Simulation summary

Compound; Symmetry; Theory; Shear modulus (Hill average) [GPa]; Young's modulus (Hill average) [GPa]; Elastic constant C11 [GPa]; Elastic constant C12 [GPa]; Elastic constant C44 [GPa]; Poisson's ratio (Hill average); observed
zinc-blende HgSe; #216; PBEsol; 14.17; 38.93; 61.17; 46.64; 22.10; 0.374; shear modulus = 14.8 GPa (isotropic average of measured elastic constants), C11 = 69 GPa (0 K, 10 MHz ultrasonic pulse-echo), C12 = 44 GPa (300 K), C44 = 22 GPa (cubic), Poisson's ratio = 0.361 (isotropic average of measured elastic constants)